DFT results

| Crystal | Symmetry | Functional | Volume per atom [A^3/atom] | measured |
|---|---|---|---|---|
| cubic cadmium monosulfide | No. 216 | PET-OMAD-S+D3(BJ) (machine-learned potential) | 24.0 | volume = 24.81 Å³/atom (diffraction) |
| Cd2SeS | Pmn21 | PET-MAD-S 1.6+D3(BJ) (machine-learned potential) | 26.6 | - |
| α-caesium chloride | No. 221 | DFT (PBEsol) | 33.7 | volume = 34.84 Å³/atom (diffraction) |
| MgZnHfSnO6 | No. 146 | SevenNet-0 (machine-learned potential) | 11.7 | - |
| epsilon-tantalum(III) nitride | No. 189 | PET-OMAD-S (machine-learned potential) | 11.2 | volume = 11.34 Å³/atom (diffraction) |
| L12 Ni3Pt | Pm-3m | r²SCAN+rVV10 | 11.8 | - |
| Ag2ZnSiO4 | No. 7 | MACE-MPA-0+D3(BJ) (machine-learned potential) | 13.2 | volume = 12.98 Å³/atom (diffraction) |
| K2Se3 (dipotassium triselenide) | No. 36 | r²SCAN+D3(BJ) | 29.8 | volume = 30.89 Å³/atom (diffraction) |
| ordered Y2Hf0.5Zr0.5O5 | No. 38 | r2SCAN meta-GGA | 15.5 | - |
| BaTaS3 | No. 194 | DFT (PBE) | 23.9 | volume = 23.31 Å³/atom (diffraction) |
| rocksalt tin antimonide | No. 225 | MACE-MPA-0 (machine-learned potential) | 29.3 | volume = 28.79 Å³/atom (diffraction) |
| Mg2CdZn3O6 | C2 | DFT (PBE) | 12.9 | - |
| PtCoNi2Al4 | No. 99 | DFT (PBE) | 12.7 | - |
| Al6P4SbAs | No. 8 | DFT (PBEsol) | 22.1 | - |
| ZrSi2N4 | P21/m | DFT (PBEsol) | 12.5 | - |
| SnSi2N4 | No. 6 | DFT (PBEsol) | 12.0 | - |
| ordered Hf0.5Zr0.5GeO4 | No. 119 | SevenNet-l3i5 (machine-learned potential) | 12.0 | - |
| K2MgCrF6 | I4/mmm | PET-OMat-S (machine-learned potential) | 14.4 | - |
| HgTiN2 | No. 156 | SevenNet-0 (machine-learned potential) | 14.9 | - |
| NbB | I4/mmm | DFT-LDA | 11.8 | NbB (Cmcm): volume = 11.39 Å³/atom (diffraction) |
| Pt6Ge2Si | No. 174 | PET-OMAD-S (machine-learned potential) | 14.9 | - |
| BiSbS3 | No. 160 | DFT-LDA | 23.9 | - |
| LiAg4Cl5 | No. 2 | DFT (PBE) | 21.2 | - |
| Ge3C | No. 160 | DFT (PBEsol) | 17.2 | - |